Computed values

- KNaTeBr6 in #149: DFT-LDA lowest optical phonon frequency at Γ (imaginary shown as negative) -29.76 1/cm
- PbTa2O6 in #123, ε_[001] = +0.75%, uniaxial: SevenNet-l3i5+D3(BJ) (machine-learned potential) elastic strain energy 0.702 meV/atom, uniaxial stress (tension positive) 2.098 GPa
- antiperovskite Ti3InN, (001) plane strained biaxially by +1%: r2SCAN+D3(BJ)-ATM+SOC volume 14 Å³/atom
- GeSn3Te3Se in Amm2: GGA-PBEsol volume 29 Å³/atom
- HgGa2SeTe3 in #1: r2SCAN+rVV10 (remark: doubtful: it includes the strain energy of another functional's geometry) E_form -0.4 eV per atom
- RbNaCaH4 in #107: GGA-PBEsol electron effective mass 0.89 m_0
- D022 VNi3 in #139, ε_biax = +1.5% in the (001) plane, all other strains zero: GGA-PBEsol lowest optical phonon frequency at Γ (imaginary shown as negative) 198.8 1/cm
- Ag2Sc2S3Se in #5: PET-MAD-S 1.6 (machine-learned potential) GH 6.18 GPa, modulus of elasticity (Hill average) 17.85 GPa, Poisson's ratio from the Hill-averaged bulk and shear moduli 0.445, polycrystalline longitudinal elastic wave velocity vl 3.947 km s⁻¹, isotropic aggregate VS 1.244 km s⁻¹, Debye temperature derived from elastic moduli 144.2 K
- Mg8SeSTe6 in Pm, +1% uniaxial strain along [010]: GGA-PBEsol lowest optical phonon frequency at Γ (imaginary shown as negative) 39.08 1/cm
- kesterite-type Cu2ZnSnSe4: r²SCAN E_form -0.5 eV per atom; vs observed: formation enthalpy -392 kJ/mol (calorimetry of direct synthesis from the elements)
- InAl2NAs2 in #71: PET-OMAD-S (machine-learned potential) (remark: without LO-TO splitting) top zone-centre optical mode 363 1/cm
- CdHfO3 in R-3, +1.6% biaxial strain in the (10-10) plane: HSE lowest optical phonon frequency at Γ (imaginary shown as negative) 95.94 1/cm
- IrCo7 in #225, using the IrRh7 cell parameters: HISS (remark: doubtful: the run may have ended in a false, metastable or unconverged electronic or spin state) lowest optical phonon frequency at Γ (imaginary shown as negative) 117.0 1/cm
- BaSrAl4O8 in #1: r²SCAN orientationally averaged electronic relative permittivity εr,∞ 2.806, isotropically averaged refractive index n(λ → ∞) 1.675
- Cd3Zn2STe4 in Imm2: r²SCAN lowest optical phonon frequency at Γ (imaginary shown as negative) 30.08 1/cm, lattice thermal conductivity at room temperature, averaged over x, y and z 4.725 W/mK, orientation-averaged phonon thermal conductivity at room temperature for isotopically pure material 4.818 W/mK
- C3BrN in #11: DFT-LDA (remark: doubtful: it relaxed to a cell whose proportions differ from the given one's by over 8%) volume 17 Å³/atom